First-principles data

DFT-HSE06 run on Mn3ZnO4 in P-43m (remark: not the ground state) finished: bulk elastic modulus = 128 GPa
DFT-PBEsol run on ZrTe in P-6m2 (remark: without LO-TO splitting) finished: highest optical phonon frequency at Γ = 211 cm⁻¹
GFN1-xTB (tight binding) run on Ga2Al2NP3 in C2 finished: volume per atom = 19.3 Å³/atom
sX-LDA run on InAl5As3Sb3 in P3m1, -1.5% biaxial strain in the (11-20) plane finished: computed E_g (direct) = 0.638 eV
DFT-r2SCAN run on LuIn3GaN5 in R3m finished: frequency of the lowest Γ-point optical mode (negative values denote imaginary frequencies) = 46.06 cm⁻¹, orientation-averaged phonon thermal conductivity at room temperature = 38.20 W/(m·K), 300 K lattice thermal conductivity (LTC) transverse to the c axis = 45.26 W/(m·K), average lattice thermal conductivity of the isotopically pure crystal at room temperature = 38.68 W/(m·K)
DFT-PBEsol run on BaSr2CaO4 in Cmmm, -2.4% biaxial strain parallel to (001), zero out-of-plane strain finished: energy relative to the unstrained structure = 14.29 meV/atom, mean biaxial stress (tension positive) = -5.980 GPa
MACE-MPA-0 (machine-learned potential) run on RbKNa4H6 in C2/m finished: ΔE_f = -0.23 eV per atom
DFT-HSE06 run on Ce3P4 in R-3m finished: computed E_g (direct) = 0.409 eV
DFT (LDA) run on Ge4SiC3 in P3m1 finished: volume per atom = 13.9 Å³/atom
DFT-PBEsol run on YNiHgSn2 in I-4m2 (remark: without LO-TO splitting) finished: highest optical phonon frequency at Γ = 211 cm⁻¹
DFT (LDA) run on MnGe4 in Im-3m finished: volume per atom = 17.2 Å³/atom
SOGGA run on Ni6In2N in Fm-3m finished: frequency of the lowest Γ-point optical mode (negative values denote imaginary frequencies) = 97.67 cm⁻¹
GFN1-xTB (tight binding) run on niobium (Nb) in Im-3m, uniaxial strain ∥ [001]: +1.5% finished: volume per atom = 19.2 Å³/atom [experiment: unstrained Nb (Im-3m): volume = 18.07 Å³/atom (diffraction)]
DFT-PBEsol run on Sc2HfAu in P4/mmm, on the lattice of Sc2HfCu finished: computed bandgap energy = 0.00 eV
DFT-PBEsol run on FeIr7 in Fm-3m, at p = 15 GPa (remark: not the ground state) finished: volume per atom = 13.2 Å³/atom
PET-MAD-S 1.6 (machine-learned potential) run on bismuth oxyselenide (Bi2O2Se) in I4/mmm, ε_biax = -3% in the (110) plane finished: orientation-averaged phonon thermal conductivity at room temperature = 3.605 W/(m·K), 300 K lattice thermal conductivity (LTC) transverse to the c axis = 4.297 W/(m·K), lattice thermal conductivity κ_L along c at room temperature = 2.222 W/(m·K), average lattice thermal conductivity of the isotopically pure crystal at room temperature = 3.644 W/(m·K) [experiment: unstrained Bi2O2Se (I4/mmm): thermal conductivity = 1 W/(m K) (polycrystal, 295 K, measured total); unstrained Bi2O2Se (I4/mmm): thermal conductivity = 1.74 W/(m K) (single crystal, in the basal plane, 300 K, frequency-domain thermoreflectance), thermal conductivity = 0.92 W/(m K) (single crystal, along c, 300 K, frequency-domain thermoreflectance)]
DFT-r2SCAN run on PbWO5 in Cm finished: effective mass of electrons = 0.46 m_0
PET-MAD-S 1.6 (machine-learned potential) run on Mg2Pt6C in Fm-3m finished: frequency of the lowest Γ-point optical mode (negative values denote imaginary frequencies) = 71.08 cm⁻¹
DFT-r2SCAN run on MgHg4SSeTe3 in Cm finished: mean distance d_avg of the 4 nearest atoms from the Mg site = 2.622 Å
DFT-PBEsol run on sanmartinite (zinc tungstate), uniaxial strain ∥ [001]: -2.4% finished: computed E_g (direct) = 2.909 eV
DFT-r2SCAN run on WAlS4 in Cmmm, under +1.8% shear between [100] and [001] finished: D(E) averaged from about 0.2 eV below to about 0.2 eV above E_F = 0.569 states/eV per atom, energy relative to the unstrained structure = 1.319 meV/atom, tangential stress = 1.230 GPa
PET-OMAD-S (machine-learned potential) run on TiW2C2 in Immm (remark: without LO-TO splitting) finished: highest optical phonon frequency at Γ = 715 cm⁻¹
WC run on OsGaAl in I4mm (remark: doubtful: the gap is so narrow that the bands may be crossed or inverted) finished: computed bandgap energy = 0.12 eV
HSE12 run on Ge5SSe3Te in R3m finished: computed bandgap energy = 0.65 eV
DFT-r2SCAN run on Si2Ge3C in Imm2 finished: distance from silicon to the furthest atom in its first coordination sphere = 2.397 Å
MACE-MPA-0 (machine-learned potential) run on CuInAu2Sn2 in R3m (remark: without LO-TO splitting) finished: highest optical phonon frequency at Γ = 147 cm⁻¹
rSCAN run on W2IrPt in Cmmm finished: D(E) averaged from about 0.2 eV below to about 0.2 eV above E_F = 0.557 states/eV per atom
EV93 run on BaPb3S4 in Cmmm, -0.8% uniaxial strain along [010] finished: computed bandgap energy = 1.34 eV
DFT-HSE06 run on MgZn4O5 in I-4m2 finished: computed bandgap energy = 2.79 eV [experiment: Mg0.2Zn0.8O (wurtzite, P63mc): band gap = 3.58 eV (film, 300 K, UV-Vis transmittance and reflectance)]
DFT-r2SCAN run on TiIrPtAu in Pmmm, in the unit cell of TiIrPtNi finished: D(E) averaged from about 0.2 eV below to about 0.2 eV above E_F = 0.322 states/eV per atom, average Fermi velocity = 3.435 10⁵ m/s
r2SCAN+rVV10 run on NiSnF6 in R-3, at 5 GPa finished: largest on-site spin moment = 1.760 μB
DFT-PBEsol run on CoNiAl2 in P4/mmm finished: magnetic moment per atom = 0.11 μB/atom